{"formula": "MnAs₂O₄", "sg": "P2₁", "xc": "r2SCAN+U", "largest local moment [μ_B]": 4.07, "spontaneous magnetization [T]": 0.00, "energy change from FM to the most stable non-FM ordering [meV per magnetic atom]": -50}
{"formula": "Lu₂Co₅B₄", "sg": "Fmmm", "xc": "DFT-r2SCAN", "heat of formation [eV per atom]": -0.48}
{"formula": "potassium calcium fluoride (KCaF₃)", "sg": "Pnma", "xc": "DFT-r2SCAN", "shear modulus [GPa]": 24, "Young's modulus E [GPa]": 63}
{"formula": "beta-PdZn", "sg": "P4/mmm", "xc": "DFT-r2SCAN", "V/N [Å³/atom]": 13.9, "experiment": "volume 14.06 Å³/atom (diffraction)"}
{"formula": "scotlandite (lead sulfite)", "xc": "r2SCANh", "heat of formation [eV per atom]": -1.39, "experiment": "PbSO3 (phase not stated): formation enthalpy -669.9 kJ/mol, or -1.389 eV/atom (298 K)"}
{"formula": "KAuSb", "sg": "P6₃/mmc", "xc": "r2SCAN+rVV10", "computed Eg [eV]": 0.00}
{"formula": "YbBeGe", "sg": "P4/nmm", "xc": "DFT-r2SCAN", "heat of formation [eV per atom]": -0.51}
{"formula": "perovskite cesium calcium chloride", "xc": "r2SCAN+rVV10", "ρ [g cm⁻³]": 3.00, "cohesion energy [eV per atom]": 4.08, "experiment": "density 2.9 g/cm³"}
{"formula": "MnThN2", "sg": "P3121", "xc": "DFT-r2SCAN", "energy change from FM to the most stable non-FM ordering [meV per magnetic atom]": -351}
{"formula": "K4MnO3I2", "sg": "C2/m", "xc": "r2SCAN+rVV10", "V/N [Å³/atom]": 30.9}
{"formula": "ScCoSn", "sg": "Pnma", "xc": "DFT-r2SCAN", "V/N [Å³/atom]": 18.5}
{"formula": "Hf2Br3Cl3", "sg": "Pmmn", "xc": "r2SCAN+rVV10", "heat of formation [eV per atom]": -1.75}
{"formula": "PtTeCl", "sg": "P-1", "xc": "DFT-HSE06", "computed Eg [eV]": 1.05}
{"formula": "Cs₂TlNbTe₄", "sg": "I4̄2d", "xc": "DFT-HSE06", "computed minimum vertical gap between the valence and conduction bands [eV]": 2.28, "computed band gap with SOC [eV]": 2.13}
{"formula": "Sc₃Ti₂VSi₃", "sg": "Pmmn", "xc": "DFT-PBE", "V/N [Å³/atom]": 17.7}
{"formula": "CsRbPaF₇", "sg": "P2/c", "xc": "r2SCAN+rVV10", "total magnetic moment per atom [μB/atom]": 0.00}
{"formula": "LuAgGa", "sg": "P6̄2m", "xc": "DFT-r2SCAN", "heat of formation [eV per atom]": -0.43}
{"formula": "Tl3BSe3", "sg": "P21/m", "xc": "DD-RSH-CAM with spin-orbit coupling", "computed Eg [eV]": 1.52}
{"formula": "ThNb₄C₅", "sg": "C2/m", "xc": "DFT-r2SCAN", "computed Eg [eV]": 0.00}
{"formula": "Li7DyS5", "sg": "P3m1", "xc": "DFT-r2SCAN", "remark": "4f moments left out", "total magnetic moment per atom [μB/atom]": 0.00}
{"formula": "TeO2", "sg": "Pnna", "xc": "r2SCAN+D4", "ρ [g cm⁻³]": 6.09, "formation energy with respect to competing phases [meV atom⁻¹]": 49, "experiment": "TeO2 (paratellurite, P41212): density 5.9 g/cm³ (single crystal, 293 K)"}
{"formula": "LiLuO₂", "sg": "R3̄m", "xc": "DFT-HSE06", "computed minimum vertical gap between the valence and conduction bands [eV]": 4.59, "ρ [g cm⁻³]": 6.23}
{"formula": "Ni₂Ir₃Be", "sg": "P4/mmm", "xc": "DFT-r2SCAN", "total magnetic moment per atom [μB/atom]": 0.00}
{"formula": "LiPOF₄", "sg": "C2/c", "xc": "DFT-HSE06", "total magnetic moment per atom [μB/atom]": 0.00}